{"compound": "zinc-blende CdSe", "system": "-1% uniaxial strain along [110]", "measured": "unstrained CdSe (P63mc): volume 28.05 Å³/atom (diffraction)", "method": "mBEEF", "mean atomic volume [Å^3/atom]": 29.2}
{"compound": "In2SbBi", "space_group": "I-42d", "method": "AM05", "mean atomic volume [Å^3/atom]": 36.6}